Computed values

compound & space group & case & theory & result & experiment \\
\hline
C4H6CuO6 & P21/c & - & r2SCAN+rVV10 & rms displacement u_rms of Cu along [100] at T = 298 K 0.126 Å; √⟨u_b²⟩ of Cu at 298 K 0.147 Å; square root of the c-axis mean-square displacement (MSD) of Cu at 298 K 0.130 Å; rms displacement u_rms of H along [100] at T = 298 K 0.200 Å; √⟨u_b²⟩ of H at 298 K 0.221 Å; square root of the c-axis mean-square displacement (MSD) of H at 298 K 0.206 Å & - \\
Ca2GeB2O7 & P-421m, tetragonal & at 600 K & r2SCAN meta-GGA & a-axis lattice thermal conductivity of a single 100 nm grain 3.3 W/(m·K); intragrain lattice thermal conductivity along b for a grain size of 100 nm 3.3 W/(m·K); phonon thermal conductivity in the c direction inside one 100 nm grain 2.5 W/(m·K) & - \\
SrBr2 & Pnma, orthorhombic & at 300 K & r2SCAN+rVV10 & a-axis lattice thermal conductivity of a single 100 nm grain 0.98 W/(m·K); intragrain lattice thermal conductivity along b for a grain size of 100 nm 1.3 W/(m·K); phonon thermal conductivity in the c direction inside one 100 nm grain 1.2 W/(m·K) & - \\
ZrPbS3 & Pnma, orthorhombic & electron transport & HSE06+SOC & thermoelectric power (TEP) at 300 K with doping of 1e+18 per cubic centimetre -617 μV/K; thermoelectric power (TEP) at 300 K with doping of 1e+19 per cubic centimetre -419 μV/K; thermoelectric power (TEP) at 300 K with doping of 1e+20 per cubic centimetre -226 μV/K; thermoelectric power (TEP) at 300 K with doping of 1e+21 per cubic centimetre -62 μV/K & - \\
AlLiNa2P2 & Cmce, orthorhombic & - & r2SCAN meta-GGA & c_v at 298 K 0.927 J/g·K & - \\
SrZrSi3O9 & P-6c2 & - & r2SCAN meta-GGA & highest infrared-active longitudinal optical mode frequency 1123 cm-1 & - \\
Ni2DyB2C & I4/mmm, tetragonal & - & r2SCAN meta-GGA & electrical resistivity along the a axis at 300 K 29 μΩ-cm; c-axis resistivity at 300 K 42 μΩ-cm & resistivity = 41.6 μΩ cm (single crystal, in the basal plane, 295 K, in-plane resistivity) \\
ZrCu2SeS2 & C2/m, monoclinic & electron transport & HSE06+SOC & peak τ-scaled power factor σS²/τ at 300 K under the constraint abs(S) ≥ 100 μV K⁻¹ 5.5 ×10¹⁰ W/(m K² s) & - \\